First-principles data

We ran MACE-MPA-0 (machine-learned potential) on Ti2N2Te in P-3m1 and found that its ΔH$_{f}$ is -1.25 eV/atom.
We ran DFT (r2SCAN) on WV$_{2}$C (tungsten vanadium carbide) in Cmcm, orthorhombic and found that its ΔH$_{f}$ is -0.29 eV/atom.
When ScCo$_{2}$ intermetallic in Fd-3m, cubic is calculated with DFT (PBEsol), the ΔH$_{f}$ is -0.37 eV/atom. Experiment gives it a formation enthalpy of -97.5 kJ/mol, or -0.337 eV per atom (give or take 0.022, by direct synthesis calorimetry).
We ran DFT (r2SCAN) on Na$_{3}$SbTe$_{4}$ in I-43m, cubic and found that its ΔH$_{f}$ is -0.65 eV/atom.
We ran DFT (PBEsol) on Rh$_{4}$AuMg$_{3}$ intermetallic in I4/mmm, tetragonal and found that its ΔH$_{f}$ is -0.27 eV/atom.
We ran revTPSS on La$_{2}$TiN$_{2}$S$_{2}$ in I4/mmm, tetragonal (remark: doubtful: it includes the strain energy of another functional's geometry) and found that its ΔH$_{f}$ is -1.96 eV/atom.
We ran DFT (PBEsol) on CoLa$_{2}$C$_{2}$ (cobalt lanthanum carbide) in I4/mmm, tetragonal and found that its ΔH$_{f}$ is 0.01 eV/atom.
When Cu9ZnGa2 in P4/mmm is calculated with vdW-DF-C09 (remark: doubtful: it includes the strain energy of another functional's geometry), the ΔH$_{f}$ is -0.09 eV/atom.
When ordered Sn$_{0.1}$Ge$_{0.3}$Si$_{0.6}$ in I-4m2, tetragonal is calculated with MS1, the ΔH$_{f}$ is 0.09 eV/atom.
When NiCu$_{6}$Zn intermetallic in P4/mmm, tetragonal is calculated with BLYP (remark: doubtful: it includes the strain energy of another functional's geometry), the ΔH$_{f}$ is 0.00 eV/atom.
When Fe$_{3}$B (iron boride) in I-42m, tetragonal is calculated with SOGGA (remark: doubtful: it includes the strain energy of another functional's geometry), the ΔH$_{f}$ is -0.28 eV/atom.
When In2Te3 in F-43m is calculated with PET-MAD-S 1.6 (machine-learned potential) (remark: doubtful: it includes the strain energy of another functional's geometry), the ΔH$_{f}$ is -0.42 eV/atom. In the lab, In2Te3 (β, F-43m) shows a formation enthalpy of -199 kJ/mol.
When SeO$_{2}$ in P4$_{2}$/mnm, tetragonal is calculated with RPA@r2SCAN (remark: doubtful: it includes the strain energy of another functional's geometry), the ΔH$_{f}$ is -0.17 eV/atom. In the lab, SeO2 (P42/mbc) shows a formation enthalpy of -56.33 kcal/mol (298 K).
When MgHgZn2Te4 in Aem2 is calculated with DFT (r2SCAN), the ΔH$_{f}$ is -0.58 eV/atom.
We ran BLYP on In$_{4}$SiC$_{4}$ in P6$_{3}$mc, hexagonal (remark: doubtful: it includes the strain energy of another functional's geometry) and found that its ΔH$_{f}$ is 0.90 eV/atom.
When Li$_{2}$ThAs$_{2}$ (lithium thorium arsenide) in P-3m1, trigonal is calculated with r2SCAN-L, the ΔH$_{f}$ is -1.18 eV/atom.
We ran DFT (PBEsol) on KAgCl$_{3}$ (potassium silver chloride) in R-3c, rhombohedral and found that its ΔH$_{f}$ is -1.09 eV/atom.
When Ag2AuAl in P4/mmm is calculated with SCAN (remark: doubtful: it includes the strain energy of another functional's geometry), the ΔH$_{f}$ is -0.11 eV/atom.
When Y$_{3}$AsOS$_{2}$ in C2/m, monoclinic is calculated with MS1 (remark: doubtful: it includes the strain energy of another functional's geometry), the ΔH$_{f}$ is -2.31 eV/atom.
When NiCu intermetallic in Pm-3m, cubic is calculated with DFT (PBEsol), the ΔH$_{f}$ is 0.09 eV/atom.
We ran DFT (r2SCAN) on Mn$_{3}$Co$_{4}$Ga intermetallic in P4/mmm, tetragonal and found that its ΔH$_{f}$ is -0.18 eV/atom.
When Sn3Se4 in C2/m is calculated with hybrid DFT (HSE06) (remark: doubtful: it includes the strain energy of another functional's geometry), the ΔH$_{f}$ is -0.34 eV/atom.
When SmAg2Zn in R-3m is calculated with MACE-MPA-0 (machine-learned potential) (remark: doubtful: it relaxed to a cell whose proportions differ from the given one's by over 8%), the ΔH$_{f}$ is -0.24 eV/atom.
We ran DFT (LDA) on Na$_{2}$LiMoO$_{3}$F$_{3}$ in R3, rhombohedral (remark: doubtful: it includes the strain energy of another functional's geometry) and found that its ΔH$_{f}$ is -2.69 eV/atom.